According to r²SCAN, a V_N (q = 0) center (next to 6 Hf) in InZrHf6N8 [I4/mmm] (32 atoms/cell) has a density of states N(E) averaged over approximately E_F ± 0.4 eV of 0.298 states/eV per atom.
At the PET-MAD-S 1.6+D3(BJ) (machine-learned potential) level, Ga2InAs3 [Imm2] shows a cell volume per atom of 24.2 Å³/atom.
At the LDA level, a thin film exposing the (100) face of ordered Hf0.5Ti0.5Si (thickness: approx. 7 Å, indexing: ordered cell) shows a density of states N(E) averaged over approximately E_F ± 0.2 eV of 0.605 states/eV per atom.
At the PBEsol level, Zr2HfN3 [P2_1/m] shows a density of states N(E) averaged over approximately E_F ± 0.4 eV of 0.313 states/eV per atom.
At the MACE-MPA-0 (machine-learned potential) level, Cu3Ni2 [C2/m] shows a lowest zone-center optical phonon frequency (negative if imaginary) of 157.3 cm^-1.
At the BLYP level, VCr3 [Fm-3m] (remark: doubtful) shows a mixing energy relative to V and Cr in the Im-3m structure of -64.96 meV atom⁻¹.
At the MACE-MPA-0 (machine-learned potential) level, CsCl-type cesium iodide shows a cell volume per atom of 51.2 Å³/atom. Measurements on CsI (Pm-3m) find a volume of 47.62 Å³/atom (diffraction).
According to PBEsol, the (110) facet of GeCSi4 [P-1] (13.8 Å thin film) has an ionization energy of 4.86 eV.
At the PBEsol level, a V_N (q = 0) center (site 2 of 3) in AlB4N3P2 [Cm] (30-atom supercell, referenced to the pure elements) shows a formation energy E_f of 4.13 eV.
According to r²SCAN, a thin film exposing the (0001) face of Ru (ruthenium) (thickness ≈ 9 Å, Pd substituted for the outermost Ru) has a density of states N(E) averaged over approximately E_F ± 0.2 eV of 1.049 states/eV per atom.
According to MACE-MPA-0 (machine-learned potential), an isolated sheet of Pt2SSe2Te [P3m1] (1-layer-thick film) (remark: doubtful: it includes the strain energy of another functional's geometry) has a formation energy of -0.33 eV atom⁻¹.
According to PBEsol, an Al_Pb center in PbSiC2 [P-4m2] (on 1 of 8 sublattice sites) has an energy of substitution of -2.41 eV.
At the PBE level, Pb substituting for Ti in Ti2CN [R-3m] (1 in 14) shows a density of states N(E) averaged over approximately E_F ± 0.4 eV of 0.351 states/eV per atom.
At the PBEsol level, the (110) surface of Mg2SnZnO4 [I4mm] (6.5 Å film) shows an EA of 2.66 eV.
According to PBE, an isolated sheet of SnVS4 has a net magnetic moment μ of 0.12 μ_B/atom.
At the PBEsol level, the (110) facet of GaP (gallium phosphide) (11.7 Å thin film) shows an ionization energy of 5.34 eV. When it is measured, the ionisation energy is 6.01 eV ((110) face).
According to PBEsol, the (11-20) facet of AlBP2 [P3m1] (13.9 Å thin film) has an EA of 4.19 eV.
At the r²SCAN level, the (11-20) facet of Zr2CSn MAX phase (5.1 Å thin film) shows a work function of 3.27 eV.
According to LDA, a V_Mn (q = 0) center (10-fold site) in BiSnMn6 [P-6m2] (24 atoms/cell) has a density of states N(E) averaged over approximately E_F ± 0.4 eV of 1.107 states/eV per atom, a degree of spin polarisation around E_F of 7.95 %, a total spin moment m_s of the cell of 35.56 μB and a max. atomic spin moment m_s of 3.107 μB.
At the PET-OMAD-S (machine-learned potential) level, InAs (indium arsenide) shows a modulus of rigidity (Hill average) of 26.31 GPa, an isotropic Young's modulus in the Voigt–Reuss–Hill (VRH) scheme of 67.94 GPa, an elastic constant C11 of 76.71 GPa, an elastic constant C12 of 43.05 GPa, an elastic constant C44 of 35.49 GPa and a Poisson's ratio ν_H in the Hill approximation of 0.291. As measured, it has a shear modulus of 28 GPa, a Young's modulus of 74 GPa, a C11 of 83.29 GPa, a C12 of 45.26 GPa (zinc blende, 300 K), a C44 of 39.59 GPa and a Poisson's ratio of 0.282 (isotropic average of measured elastic constants).
According to PBEsol, an As_Ge (q = 0) center (site 2 of 2) in Ge3As4 [P31c] (in the germanium-rich limit, using a cell of 28 atoms) has a formation energy E_f of 0.24 eV.
According to PBE, the (110) surface of MgIn [P4/mmm] (9.3 Å film) has a density of states N(E) averaged over approximately E_F ± 0.2 eV of 0.456 states/eV per atom.
According to PBEsol, a Ge_Ga center in Ga2Th [I4_1/amd] (doped at 1 in 20, biaxially strained by +1.6% in the (001) plane) has an a-axis length of 4.278 Å, a cell length c of 14.43 Å, a mean dopant–neighbour distance over the 3 closest atoms of 2.471 Å and a ΔV/V (per-atom volumes) of -0.022 %.
At the PBE level, Sn5K4Si7P12 [Pm] shows a m_h* (harmonic average over directions) of 2.996 m₀ and a ΔE_mix vs. Pnma KSn3P3 and Pnma KSi3P3 of 18.45 meV atom⁻¹.
According to PBE, the (001) facet of Mo (molybdenum) (6.3 Å thin film) has a work function of 3.84 eV. Experimentally, the (001) surface of Mo (Im-3m) has a work function of 4.53 eV (bcc, single crystal, (001) face).
At the LDA level, a (110) film of TiFe (about 12 Å thick, with Ru for the outermost Fe) shows a work function of 4.96 eV.
According to PBE, a thin film exposing the (100) face of ordered Ta0.8Nb0.2C (≈9-Å-thick layer, film plane {211} in the underlying cubic frame, outermost Ta exchanged for Ti) has a work function of 3.98 eV.
At the PW91 level, the (010) facet of Si3Ge2Sn [Imm2] (H-capped slab of thickness 6.0 Å) (remark: doubtful: it includes the strain energy of another functional's geometry) shows a surface energy referenced to the bulk and molecular H2 of 0.222 J m⁻².
According to PBE, a sheet of Mo2SeSTe2 (remark: doubtful: the cell and its end members may not have kept one structure) has an alloy formation energy referenced to the corresponding MoSeTe and MoSTe sheets of -2.754 meV atom⁻¹.
At the r²SCAN level, scheelite strontium tungstate shows a calculated band gap of 4.85 eV.
At the PBEsol level, C substituting for N in Ga2NP [R3m] (1 in 7) shows a density of states N(E) averaged over approximately E_F ± 0.4 eV of 0.102 states/eV per atom.
According to MACE-MPA-0 (machine-learned potential), the (10-10) facet of In (indium) [P6_3/mmc] (11.6 Å thin film) has a γ_surf of 0.31 J m⁻². Experiment gives In (I4/mmm) a mean surface energy of 0.6 J/m².